We ran band alignment in G0W0 (on r2SCAN's bands) on the (001) surface plane of Mo2O4(P2O7) (P2_1/m, no. 11) and found that its G₀W₀ ionisation potential (IP) is 10.21 eV and its electron affinity χ of the lowest-energy surface from G_0W_0 is 5.66 eV.
When GaAs with 10% GaP, doped with 10^16.91 cm⁻³ Be, grown at 800 °C with anion share 0.1 is calculated with VASP (PBEsol with hybrid band edges), the log10 of the hole concentration in cm⁻³ is 16.89, the log₁₀ of the concentration of compensating charges in cm⁻³ is 12.43, the base-10 logarithm of the equilibrium solubility in cm⁻³ is 19.37 and the dopant supersaturation is -1.01 eV.
We ran DFT-r2SCAN on Zr2GaAl2Sn (Pmma) and found that its formation energy from the elements is -0.43 eV atom⁻¹.
We ran r2SCANh on Ag3NbTe4 (P-43m, no. 215) and found that its magnetization M is 0.00 μB per atom.
We ran ΔSCF with PBEsol on Ce-doped {Lu12}[Al7Sc1](Ga8Al4)O48 and found that its optical emission energy is 2.716 eV.
We ran DFT-HSE06 on SrCaO2 (R-3m) and found that its calculated smallest direct gap is 5.19 eV.
When NbC on twelve Al–N bilayers on −2.2%-strained GaN with In in plane 3 of the channel is calculated with our DFT code (LDA) (remark: planes in order from the GaN), the sheet carrier density ns is 21.2 10¹²/cm², the avg. barrier height is 2.28 eV, the min. buckling of a nitride atomic layer is 0.58 Å, the depth of the confined electron gas is 5.60 Å and the subband spacing is 1.19 eV.
When normal spinel MgAl2O4 is calculated with a hybrid's calculation of manganese's light (HSE06 ΔSCF on r2SCAN+U's structure, scaled to measurement), the Mn⁴⁺ ²E emission energy is 1.89 eV.
When Va_Se^{×} in LiCu3TiSe4 (P-43m, no. 215) (μ_Se at the Se-rich limit) is calculated with DFT-r2SCAN, the formation energy E_f is 4.10 eV.
When the HS–Si(O)–Si–F surface dimer at +2% strain is calculated with VASP (PBE, half hole), the Si 2p chemical shift for the right-hand atom is 0.92 eV.
We ran DFT-r2SCAN on ScVGe (I4/mmm) and found that its magnetization M is 0.00 μB per atom.
We ran a fit to the RPA's screening (on r2SCAN's bands) on Ag2ZnSnS4 (I-4) and found that its inverse screening length is 1.24 Å⁻¹.
We ran HSE06+D3 on AgCuAl2Te4 (I-4, no. 82) and found that its magnetization M is 0.00 μB per atom.
We ran r2SCAN+rVV10 on BaSrCu2 (P6_3mc, no. 186) and found that its ρ_calc is 4.49 g/cm3, its decomposition energy (negative if stable) is 3 meV/atom, its cohesive energy is 3.14 eV atom⁻¹ and its N(EF) is 0.46 per eV per atom.
When Ca5Pt2 (C2/c) is calculated with DFT-r2SCAN, the ρ_calc is 4.82 g/cm3, the decomposition energy (negative if stable) is -5 meV/atom, the cohesive energy is 3.85 eV atom⁻¹ and the N(EF) is 0.53 per eV per atom.
When Ca3LaBi3 (R3c, no. 161) is calculated with r2SCAN+rVV10, the calculated band-gap energy is 0.35 eV.
When TaSbO5 (Cc, no. 9) is calculated with DFT-r2SCAN, the ρ_calc is 7.72 g/cm3, the decomposition energy (negative if stable) is -18 meV/atom and the cohesive energy is 5.80 eV atom⁻¹.
We ran DFT-r2SCAN on TiMo2Si6 (C222, no. 21) and found that its atomic volume is 13.5 Å³ per atom.
We ran RPBE on the (10-10) surface plane of Sc2Rh3Ir (P6_3/mmc, no. 194) and found that its carbon adsorption energy calculated with the RPBE functional is 2.16 eV.
When PrPt2B (P6_222, no. 180) is calculated with DFT-r2SCAN, the formation energy from the elements is -1.01 eV atom⁻¹.
When PbInF7 (P2_1/c, no. 14) is calculated with r2SCAN+rVV10, the ρ_calc is 6.24 g/cm3, the decomposition energy (negative if stable) is 19 meV/atom and the cohesive energy is 3.74 eV atom⁻¹.
We ran DFT-r2SCAN on MgIr2B2 (Fddd, no. 70) and found that its ρ_calc is 10.44 g/cm3, its decomposition energy (negative if stable) is -12 meV/atom, its cohesive energy is 6.16 eV atom⁻¹ and its N(EF) is 0.08 per eV per atom.
When ThNiCuGe2 (P4/nmm, no. 129) is calculated with DFT-r2SCAN, the atomic volume is 17.1 Å³ per atom.
When the (110) surface plane of LiMgPtIn (F-43m, no. 216) is calculated with r2SCAN+rVV10, the specific surface energy is 1.22 J m⁻².